Nd2 Ni1 O4 (space group No. 69), P = 10 GPa; rigid-ion Morse (force field); atomic volume: 13 A^3/atom [expt.: Nd2 Ni1 O4 (Cmce) at ambient pressure: volume 13.04 Å³/atom (diffraction)]
ordered SnS1.25Se0.75, sheet, uniaxial strain εyy = -0.5%, y in-plane and ⊥ shortest lattice vector; LDA (remark: doubtful); ionization potential (IP): 6.2 eV
As2 V1 (space group No. 180); WC (remark: doubtful: it includes the strain energy of another functional's geometry); formation enthalpy: 0.0 eV/atom
MnFe3 (space group P4/mmm); rSCAN; electronic density of states near the Fermi level (within about 0.2 eV): 1.046 states/eV per atom; ⟨vF⟩: 3.119 10⁵ m/s; spin polarization near the Fermi level: -34.32 %; maximum spin magnetic moment on a single atom: 3.023 μ_B
Ta3Sn (space group Pm-3n), +2.4% biaxial strain in the (001) plane; r2SCAN; electronic density of states near the Fermi level (within about 0.2 eV): 0.936 states/eV per atom
As1 Sc1 (space group No. 194), B4-type starting model; PBEsol; electronic density of states near the Fermi level (within about 0.2 eV): 0.073 states/eV per atom; E − E_rocksalt: 265.2 meV per atom
wurtzite AlP, +2% uniaxial strain parallel to [1-100]; PET-OMat-S+D3(BJ) (machine-learned potential); energy relative to the unstrained structure: 3.059 meV per atom; uniaxial normal stress (compression negative): 2.478 GPa
Co1 Ir1 Ni2 Si4 (space group No. 6); r2SCAN (remark: doubtful: it includes the strain energy of another functional's geometry); formation enthalpy: -0.5 eV/atom
ordered Ge0.9375Si0.0625 (space group No. 6), -4.5% uniaxial strain parallel to [010]; GFN1-xTB (tight binding); energy relative to the unstrained structure: 15.37 meV per atom; uniaxial normal stress (compression negative): -4.417 GPa
Co1 Mo1 (space group No. 123); PBEsol (remark: without LO-TO splitting); highest Γ-point phonon frequency: 237 cm^-1
C2 Si1 Ti1 (space group No. 156); HSE06; calculated Eg^dir: 2.233 eV
Ag1 Ir1 W2 (space group No. 25), P = 3 GPa; PBEsol; electronic density of states near the Fermi level (within about 0.2 eV): 0.666 states/eV per atom; ⟨vF⟩: 3.871 10⁵ m/s